cesium rubidium manganese fluoride Cs2RbMnF6 in I4/mmm
functional: DFT-r2SCAN
magnetic moment per atom: 0.40 Bohr magnetons per atom

chromium hafnium niobium nitride CrHf4NbN6 in P-3m1, +2.4% axial strain along [0001] at fixed cross-section
functional: DFT-PBEsol
magnetic moment per atom: 0.16 Bohr magnetons per atom

rhenium iron germanide ReFe3Ge8 in C222
functional: DFT-PBEsol
magnetic moment per atom: 0.31 Bohr magnetons per atom

rhombohedral FeF3, +1.5% biaxial strain parallel to (0001)
functional: HSE03
magnetic moment per atom: 0.00 Bohr magnetons per atom

hafnium vanadium sulfide Hf3VS8 in P-3m1
functional: HSE03
magnetic moment per atom: 0.08 Bohr magnetons per atom

La-Ni-Au compound LaNi4Au in P-6m2
functional: DFT-PBEsol
magnetic moment per atom: 0.16 Bohr magnetons per atom

Na6TiMn2F18 in P-3m1
functional: DFT-r2SCAN
magnetic moment per atom: 0.22 Bohr magnetons per atom

iron germanide FeGe2 in Fmmm, -1% biaxial strain parallel to (001)
functional: DFT-PBEsol
magnetic moment per atom: 0.00 Bohr magnetons per atom

manganese molybdenum phosphide MnMoP2 in P-6m2, under 3 GPa pressure
functional: DFT-r2SCAN
magnetic moment per atom: 0.00 Bohr magnetons per atom

lead hafnium ruthenium oxide Pb2HfRuO6 in I4/m
functional: DFT (LDA)
magnetic moment per atom: 0.20 Bohr magnetons per atom

Co-Au-In-Sn compound CoAu2InSn in P3m1
functional: DFT-PBE
magnetic moment per atom: 0.31 Bohr magnetons per atom

Pd-Ni compound PdNi in P-6m2, +1.5% biaxial strain parallel to (10-10)
functional: SCAN
magnetic moment per atom: 0.60 Bohr magnetons per atom

strontium ruthenium oxide Sr3Ru2O7 in I4/mmm, -1.2% strain applied along the [001] axis
functional: DFT-PBEsol
magnetic moment per atom: 0.31 Bohr magnetons per atom

cubic Rh2CuO4
functional: DFT-r2SCAN
magnetic moment per atom: 0.14 Bohr magnetons per atom

alpha-Cr2O3
functional: optB86b-vdW
remark: not the ground state
magnetic moment per atom: 1.20 Bohr magnetons per atom

VSnS4 in P-3m1
functional: r2SCAN+rVV10
magnetic moment per atom: 0.17 Bohr magnetons per atom

MnLi2SbO4 in Pmn21
functional: PBE+U
magnetic moment per atom: 0.53 Bohr magnetons per atom

iron tantalum oxide FeTaO4 in P2/c
functional: DFT-PBEsol
magnetic moment per atom: 0.83 Bohr magnetons per atom

BaCrSb2 in I4/mmm, -1.5% uniaxial strain along [001]
functional: DFT-PBE
magnetic moment per atom: 0.00 Bohr magnetons per atom

iron bromide FeBr2, two-dimensional crystal
functional: DFT-r2SCAN
magnetic moment per atom: 1.33 Bohr magnetons per atom

shandite-type Sn2Co3S2, +1% biaxial strain parallel to (0001), zero out-of-plane strain
functional: PBE+rVV10L+U
magnetic moment per atom: 0.43 Bohr magnetons per atom
lab value: unstrained Sn2Co3S2 (shandite, R-3m): saturation moment per atom 0.1329 μB (magnetometry)

rutile VO2 in P42/mnm, -2.4% uniaxial strain along [001]
functional: DFT-PBEsol
magnetic moment per atom: 0.32 Bohr magnetons per atom

manganese zirconium oxide MnZrO3 in R3c, -2% biaxial strain parallel to (0001)
functional: DFT-r2SCAN
magnetic moment per atom: 0.00 Bohr magnetons per atom

CoNiAl2 in Pm, +1.6% biaxial strain in the (001) plane
functional: DFT-PBEsol
magnetic moment per atom: 0.07 Bohr magnetons per atom